Calculated properties

Measurements on MnGa2O4 (cubic, Fd-3m) find an ordered moment of 3.6 μB (for Mn, 4.2 K). TASK predicts that manganese gallate (P-3m1, #164) (remark: not the ground state) has a density of electronic states g(E) within roughly 0.2 eV on either side of the Fermi level of 0.205 states/eV per atom, a spin polarisation in the vicinity of the Fermi level of 88.24 % and a max. atomic spin moment ms of 4.550 Bohr magnetons.
SOGGA predicts that CuTi5 (Cmmm, #65) has a mean atomic volume of 15.7 Å^3/atom.
SOGGA11 gives AlIn6N7 (I-4m2, #119) (remark: doubtful: the gap is so narrow that the bands may be crossed or inverted) a computed minimum direct band gap of 0.136 eV.
Measurements on unstrained Co2MnGe (Fm-3m) find a saturation moment per atom of 1.33 μB (bulk). LAK predicts that full-Heusler Co2MnGe (under uniaxial strain of +1.6% in the [111] direction, other dimensions fixed) has a net spin moment of 1.28 μB per atom.
optPBE-vdW predicts that PdLaGeO (P4/nmm, #129) has a mean atomic volume of 18.7 Å^3/atom.
Experimentally, Al2PdLi (Fm-3m) has a volume of 13.81 Å³/atom (diffraction). GGA-PBEsol predicts that Al2PdLi (Fm-3m, #225) has a mean atomic volume of 13.8 Å^3/atom.
DFT-LDA predicts that Sc4As3S (Cmmm, #65) (-1% biaxial strain parallel to (001)) has a mean atomic volume of 18.4 Å^3/atom.
GAM gives IrNbZr2 (Ama2, #40) a density of electronic states g(E) within roughly 0.2 eV on either side of the Fermi level of 1.011 states/eV per atom.
GGA-PBEsol predicts that VTaMg4As6 (Cm, #8) (remark: without LO-TO splitting) has a highest-frequency Γ mode without LO–TO splitting of 352 1/cm.
PET-OMAD-S (machine-learned potential) predicts that B2PAs (I-42d, #122) has a compression modulus of 145 GPa.
MACE-MPA-0 (machine-learned potential) predicts that Ga2Ag4ZrSc (P-6m2, #187) has a minimum optical phonon frequency ω_min at the Γ point (imaginary modes negative) of 35.84 1/cm.
vdW-DF3-opt2 gives SnSi2Ge2O9 (C2) a mean atomic volume of 12.0 Å^3/atom.